When Lu5CSe4 (I4/m) is calculated with mBEEF, the cell volume per atom is 20.6 A^3/atom.
We ran AM05+SOC on UWB4 (Cmmm, orthorhombic) (+1% (001) biaxial strain) (remark: doubtful) and found that its largest single-site spin moment (m_max) is 0.319 μ_B.
We ran HSE06 hybrid DFT on Sc4ZrHg (P4/mmm, tetragonal) (remark: without LO-TO splitting) and found that its highest optical phonon frequency at Γ is 187 1/cm.
When BeZnTe2 (P-4m2, tetragonal) (-0.75% (001) biaxial strain) is calculated with PET-OMat-S+D3(BJ) (machine-learned potential), the energy difference ΔE with respect to the unstrained lattice is 0.651 meV per atom and the mean in-plane stress (negative in compression) is -0.583 GPa.
We ran BEEF-vdW on Xe (P63/mmc) (at 1.5 GPa) and found that its Voigt–Reuss–Hill shear modulus is 3.57 GPa, its E_VRH is 9.52 GPa, its c11 is 14.64 GPa, its c12 is 8.06 GPa and its c13 is 5.65 GPa.
We ran r2SCAN meta-GGA on HfPdAg (I4mm, tetragonal) (uniaxially strained by -1% along [110]) and found that its N(E) within ~0.2 eV of E_F is 0.343 states/eV per atom, its mean Fermi velocity ⟨v_F⟩ is 5.646 10⁵ m/s, its energy difference ΔE with respect to the unstrained lattice is 1.348 meV per atom and its σ (uniaxial, tension positive) is -2.386 GPa.
When NbCoCu4 (F-43m, cubic) (+3% (001) biaxial strain) is calculated with SevenNet-l3i5 (machine-learned potential), the cell volume per atom is 13.0 A^3/atom.
We ran PET-OMat-S (machine-learned potential) on Ba2La2O5 (P2_1/c, monoclinic) (+0.75% (001) biaxial strain) and found that its cell volume per atom is 18.9 A^3/atom.
When C10CdMn2O10 (P-1, triclinic) is calculated with r2SCAN+rVV10, the formation enthalpy is -0.78 eV/atom.
When Ba3SiS (Imma, orthorhombic) is calculated with DFT (PBEsol), the formation enthalpy is -0.96 eV/atom.
We ran BEEF-vdW on Na2HgBr4 (Cmmm, orthorhombic) and found that its m_e* is 0.43 m₀.
We ran r2SCAN meta-GGA on n = 2 Ruddlesden–Popper Sr3Ti2O7 (+1.5% (100) biaxial strain) and found that its cell volume per atom is 13.3 A^3/atom. As measured, unstrained Sr3Ti2O7 (I4/mmm) has a volume of 12.92 Å³/atom (diffraction).
We ran r2SCAN meta-GGA on AgIn2Bi (R3m, rhombohedral) and found that its length of lattice vector a is 4.539 angstrom, its cell length c is 18.20 angstrom, its crystal density is 8.382 g/cm^3 and its average nearest-neighbour interatomic distance is 2.925 angstrom.
We ran revTPSS on VO (F-43m) (remark: not the ground state) and found that its formation enthalpy is -1.59 eV/atom. In the lab, VO (Fm-3m) shows a formation enthalpy of -440 kJ/mol (298 K).
When cubic potassium manganese chloride (-2% (111) biaxial strain) is calculated with HISS, the m_e* is 0.35 m₀.
When Ge2AsP (Amm2) is calculated with r2SCAN meta-GGA, the N(E) within ~0.4 eV of E_F is 0.212 states/eV per atom.
We ran r2SCAN+D3(BJ) on fcc argon (at 3 gigapascals) and found that its m_e* is 0.49 m₀. In the lab, Ar (solid, Fm-3m) at ambient pressure shows an electron mass of 0.45 m_e (from Wannier series of CH3I impurity, impurity exciton spectra).
We ran GLLB-SC on half-Heusler ZrPdPb and found that its m_e* is 0.41 m₀.
We ran r2SCAN meta-GGA on ordered YSc0.5Al0.5N2 (Cmmm, orthorhombic) and found that its harmonic mean of the directional hole effective masses is 0.365 m₀, its Voigt–Reuss–Hill shear modulus is 119.1 GPa, its E_VRH is 292.3 GPa, its VRH Poisson's ratio is 0.227 and its isotropic aggregate V_P is 8.200 km/s.
We ran TASK on RbKOsO2F4 (Cm, monoclinic) (at 12 gigapascals) and found that its theoretical bandgap energy is 1.87 eV.
We ran rVV10 on V5MoFe4 (P4/mmm) and found that its formation enthalpy is -0.12 eV/atom.
When Cu2GaFeO4 (P-6m2, hexagonal) (under +2.25% shear between [1-100] and [0001]) is calculated with SevenNet-0 (machine-learned potential), the energy difference ΔE with respect to the unstrained lattice is 0.337 meV per atom and the shear stress τ is 0.420 GPa.
We ran r2SCAN+D4 on As2STe2 (P2/m) and found that its m_e* is 0.11 m₀.
When LaGd2SnO (P4/mmm, tetragonal) is calculated with WC (remark: not the ground state), the N(E) within ~0.2 eV of E_F is 1.245 states/eV per atom, the spin polarization near the Fermi level is -25.98 % and the largest single-site spin moment (m_max) is 6.932 μ_B.
We ran MACE-MPA-0 (machine-learned potential) on Cu3InSe6 (Cmmm, orthorhombic) and found that its cell volume per atom is 21.9 A^3/atom.
We ran r2SCAN meta-GGA on Sr2ZrTaO6 (Fm-3m, cubic) and found that its cell volume per atom is 13.7 A^3/atom.
We ran HSE06 hybrid DFT on BiInSe2 (R-3m) and found that its formation enthalpy is -0.39 eV/atom.
We ran r2SCAN+D3(BJ) on SiSe2 (silicon diselenide) (P-3m1, trigonal) and found that its m_e* is 0.32 m₀.
When MgMnSi (P4/nmm, tetragonal) (uniaxially strained by +2.4% along [001]) is calculated with DFT (PBEsol), the cell volume per atom is 15.3 A^3/atom.
We ran HSE06 hybrid DFT on wurtzite cadmium telluride (under +2.4% shear between [11-20] and [1-100]) and found that its average nearest-neighbour interatomic distance is 2.836 angstrom, its distance from tellurium to the closest atom in its first coordination shell is 2.836 angstrom and its maximum distance from Te to its first-shell neighbors is 2.847 angstrom.
When Ti5Mo4Ru (P4/mmm, tetragonal) is calculated with HSE06 hybrid DFT, the cell volume per atom is 15.2 A^3/atom.
When SrAgAs (P6_3/mmc, hexagonal) is calculated with r2SCAN meta-GGA, the crystal density is 6.010 g/cm^3, the average nearest-neighbour interatomic distance is 2.865 angstrom, the length of lattice vector a is 4.537 angstrom, the cell length c is 8.381 angstrom and the minimum distance from Ag to any other atom is 2.620 angstrom. In experiments on SrAgAs (P63/mmc), a = 4.529, c = 8.291 Å (diffraction).